crystal	space group	case	method	remark	result	experiment
W	Im-3m	substitutional Re dopant, 1 in 32	OFR2	-	DOS within ~0.4 eV of E<sub>F</sub> 0.549 states/eV per atom	-
La4Pt3AuGe8	Cm	-	r2SCAN meta-GGA	-	volumetric mass density 9.282 g/cm3; average distance from each atom to its closest neighbor 2.691 Å; a 8.902 Å; b-axis length 8.891 Å; c 8.955 Å; conventional unit-cell parameter β 104.4 degrees	-
At<sub>2</sub>Cd	R-3m	2D form, 2 layers	rVV10	-	energy of cleavage 0.31 J/m^2	-
Co<sub>2</sub>GaY<sub>2</sub>	Cmmm	(100) slab, 3.7 Å film	HSE06 hybrid DFT	doubtful: it includes the strain energy of another functional's geometry	γ<sub>surf</sub> 1.28 J/m^2	-
Pd<sub>5</sub>Sn	Cmme	(110) slab, 4.5 Å film	HSE06 hybrid DFT	doubtful: it includes the strain energy of another functional's geometry	γ<sub>surf</sub> 1.27 J/m^2	-
BiHO6Se2	Cc, no. 9	sheet, 2-layer-thick film	DFT-LDA	-	hole effective mass (harmonic mean over directions) 2.511 m_0	-
CuIMgP	Pmm2	-	PET-OMAD-S (machine-learned potential)	-	enthalpy of formation -0.28 eV atom⁻¹	-
In4GaP3Sb2	I-4m2	neutral Sb-on-P antisite (next to 4 In), 30-atom cell, from the pure elements	r2SCAN meta-GGA	-	formation energy 0.31 eV	-
Cu<sub>2</sub>Ga<sub>3</sub>Mn	P4/mmm	-	GGA-PBEsol	-	volumetric mass density 8.314 g/cm3; average distance from each atom to its closest neighbor 2.617 Å; mean Mn–neighbor distance (8 nearest neighbors) 2.597 Å	-
Sr3RhN3	P63/m	(0001) surface, 7.9 Å film	GGA-PBEsol	-	electron work function 2.94 eV	-
CuO<sub>6</sub>Ta<sub>2</sub>	Imm2	-	N12	-	net spin moment 0.11 μ_B/atom	-
MgMnRh<sub>2</sub>	P4/mmm	-	r2SCAN meta-GGA	-	DOS within ~0.4 eV of E<sub>F</sub> 0.640 states/eV per atom; max. atomic spin moment m<sub>s</sub> 3.940 Bohr magnetons	-
InTi<sub>3</sub>	Fm-3m	(110) slab, 6.9 Å film	r2SCAN meta-GGA	doubtful: the cell's symmetry or starting geometry may have kept it from a lower structure	electron work function 4.09 eV	-
BaCaO2	Pnma	Sc substituting for Ba, 1 in 8	GGA-PBEsol	-	substitutional energy 0.90 eV	-
Au<sub>5</sub>O<sub>2</sub>Rb<sub>7</sub>	Immm	N-for-O substitution, 1 in 4	HSE06 hybrid DFT	doubtful: it includes the strain energy of another functional's geometry	substitutional energy 3.92 eV	-
Pt3Al	I4/mcm	Ni substituting for Al, 25% Ni	OFR2	-	DOS within ~0.4 eV of E<sub>F</sub> 0.869 states/eV per atom; spin polarization ratio near the Fermi energy -14.03 %; total magnetization of the cell 1.377 Bohr magnetons; max. atomic spin moment m<sub>s</sub> 0.877 Bohr magnetons	-
Co<sub>6</sub>IrPtSi<sub>4</sub>	Pm	-	MACE-MPA-0 (machine-learned potential)	-	Voigt–Reuss–Hill shear modulus 83.11 GPa; VRH Young's modulus 223.4 GPa; maximum phonon frequency at Γ (simulation cell) 387.8 1/cm; excess enthalpy over a mechanical mixture of Pmc21 IrCo<sub>3</sub>Si<sub>2</sub> and Pmc21 PtCo<sub>3</sub>Si<sub>2</sub> 0.942 meV/atom; Poisson's ratio (Voigt–Reuss–Hill average) 0.344; isotropic aggregate V<sub>P</sub> 5.877 km s⁻¹	-
Ba<sub>2</sub>O<sub>6</sub>PdY	Fm-3m	La-for-Y substitution, 1 in 4	r2SCAN+SOC	-	DOS within ~0.4 eV of E<sub>F</sub> 0.778 states/eV per atom	-
CuPSe	Pnma	(001) surface, 10.7 Å film	rev-vdW-DF2	-	electron work function 5.25 eV	-
P<sub>2</sub>Sb<sub>2</sub>ScZr<sub>3</sub>	Cm	-	rev-vdW-DF2	-	DOS within ~0.4 eV of E<sub>F</sub> 0.488 states/eV per atom	-
Ni<sub>4</sub>Pd<sub>4</sub>Pt	I4/mmm	Co-for-Ni substitution, 1 in 12	r2SCAN meta-GGA	-	substitutional energy -0.14 eV	-
AgGa<sub>2</sub>La<sub>2</sub>	P4/mbm	-	PET-OMAD-S (machine-learned potential)	-	Voigt–Reuss–Hill shear modulus 25.73 GPa; VRH Young's modulus 68.11 GPa; elastic stiffness coefficient c<sub>11</sub> 79.74 GPa; elastic stiffness coefficient c<sub>12</sub> 58.04 GPa; elastic stiffness coefficient c<sub>13</sub> 47.72 GPa; elastic stiffness coefficient c<sub>33</sub> 116.4 GPa	-
As<sub>4</sub>Rh<sub>6</sub>Sc	P-6m2	-	HSE03	-	DOS within ~0.4 eV of E<sub>F</sub> 0.435 states/eV per atom	-
AgCu<sub>4</sub>Ge<sub>3</sub>La<sub>2</sub>	P-4m2	Zn-for-Ge substitution (4-fold site), 1 in 12	DFT-LDA	-	DOS within ~0.4 eV of E<sub>F</sub> 0.415 states/eV per atom	-
Ag<sub>5</sub>Cu<sub>3</sub>	P4mm	Zn-for-Cu substitution (site 1 of 3), 1 in 12	r2SCAN meta-GGA	-	DOS within ~0.4 eV of E<sub>F</sub> 0.279 states/eV per atom	-
Al<sub>5</sub>NiPd<sub>4</sub>	P4/mmm	Fe-for-Al substitution (site 1 of 3), 1 in 20	GGA-PBEsol	-	substitutional energy 1.88 eV	-
Mo<sub>3</sub>S<sub>6</sub>Se<sub>2</sub>V	Cm	neutral vacant S site (site 6 of 6), 24-atom cell	r2SCAN+D3(BJ)	-	mean radial displacement of the defect's first coordination shell (positive outward) 0.047 Å; largest atomic shift in the host crystal 0.175 Å	-
Cu<sub>4</sub>InPd<sub>7</sub>	P-1	(001) slab, 13.2 Å film	r2SCAN meta-GGA	-	average distance from each atom to its closest neighbor 2.633 Å; film thickness measured between the outermost atomic centers 11.22 Å; smallest interatomic separation 2.601 Å	-
FeIn<sub>2</sub>S<sub>4</sub>	I-42m	(101) slab, 4.9 Å film	r2SCAN meta-GGA	-	max. atomic spin moment m<sub>s</sub> 3.307 Bohr magnetons	-
CuHfInPt	F-43m	neutral vacant Hf site, 32-atom cell, from the pure elements	HSE06 hybrid DFT	doubtful: it includes the strain energy of another functional's geometry	formation energy 1.43 eV	-
BiO<sub>3</sub>Y	C2/c	Ge-for-Bi substitution, 1 in 8	HSE06 hybrid DFT	-	calculated largest energy gap near the Fermi level 2.069 eV; calculated E<sub>gap</sub> (HOMO-LUMO) 2.069 eV; total magnetization of the cell 1 Bohr magnetons; max. atomic spin moment m<sub>s</sub> 0.148 Bohr magnetons	BiO3Y (defective fluorite-type cubic, Fm-3m): smallest direct gap = 3.6 eV (film, spectroscopic ellipsometry and optical transmission)
Pt<sub>4</sub>Rh	I4/m	-	r2SCAN meta-GGA	doubtful: the average over energy may be far from the value at the Fermi level itself, and can even change the other way	DOS within ~0.4 eV of E<sub>F</sub> 1.538 states/eV per atom	-